Calculated properties

## RbNaGe2H6 (Pm)
PET-OMat-S (machine-learned potential) results
remark: doubtful: it relaxed to a cell whose proportions differ from the given one's by over 8%
wavenumber of the lowest-lying optical phonon at the Brillouin zone centre (negative if imaginary): 45.25 cm⁻¹

## RbKS (P4₂/mmc)
PET-OMAD-S+D3(BJ) (machine-learned potential) results
c44: 7.21 GPa
Poisson's ratio (Hill): 0.324
polycrystalline longitudinal sound velocity: 3.531 km s⁻¹
transverse sound velocity vt of the polycrystalline aggregate: 1.804 km s⁻¹
Debye temperature derived from elastic moduli: 186.8 K

## Al₃AsSb₂ (I4̄m2), +3% uniaxial strain along [001]
PET-OMat-S+D3(BJ) (machine-learned potential) results
volume: 27 Å^3/atom

## LaNiZnSi (R3m), on the lattice of LaNiZnAl
GGA-PBEsol results
density of states within about 0.2 eV of the Fermi energy: 0.716 states/eV per atom
average vF: 3.536 10⁵ m/s
Drude ħω_p (rms average over x, y and z): 3.975 eV
intraband plasma energy for polarisation parallel to the basal plane: 4.145 eV
c-axis Drude plasma frequency: 3.613 eV
orientation-averaged ρλ product: 13.38 10⁻¹⁶ Ω m²

## CaAgBi (F4̄3m)
r²SCAN results
density: 7.110 g/cm^3
average nearest-neighbor distance: 3.003 Å
a-axis length: 6.934 Å
average distance from the Bi site to its 4 nearest neighbors: 3.003 Å

## Al₃VO₄Cl₄ (Fmm2)
MACE-MPA-0+D3(BJ) (machine-learned potential) results
remark: without LO-TO splitting
maximum zone-center phonon frequency (no LO-TO splitting): 741 cm⁻¹

## RhCuAl₆ (Fm3̄m)
PET-OMAD-S (machine-learned potential) results
formation energy from the elements: -0.3 eV/atom

## orthorhombic GdScO₃, +2% uniaxial strain along [100]
rigid-ion Morse (force field) results
remark: without LO-TO splitting
maximum zone-center phonon frequency (no LO-TO splitting): 717 cm⁻¹
lab value: unstrained GdScO3 (Pnma): highest zone-centre phonon = 669 cm⁻¹ (single crystal, polarized Raman scattering at room temperature)

## Sr₄MgSe₅ (R3̄m)
GGA-PBEsol results
mh* (harmonic average over directions): 0.435 mₑ
Voigt–Reuss–Hill shear modulus: 28.04 GPa
E_Hill: 70.49 GPa
c11: 80.29 GPa
c12: 30.69 GPa

## orthorhombic LaLuO₃, +2% uniaxial strain along [100]
GGA-PBEsol results
wavenumber of the lowest-lying optical phonon at the Brillouin zone centre (negative if imaginary): 71.20 cm⁻¹
mean electronic dielectric constant ε∞: 4.778
directionally averaged long-wavelength refractive index: 2.186

## Ti₆Mn₃TlIn₂ (Cmmm)
HSE results
density of states within about 0.4 eV of the Fermi energy: 0.350 states/eV per atom

## Ba₂AgSb (Fm3̄m)
GGA-PBEsol results
wavenumber of the lowest-lying optical phonon at the Brillouin zone centre (negative if imaginary): 56.63 cm⁻¹
mean κ_lat (T = 300 K): 1.019 W/m-K
lattice thermal conductivity (κxx + κyy + κzz)/3 at room temperature with one isotope per element: 1.021 W/m-K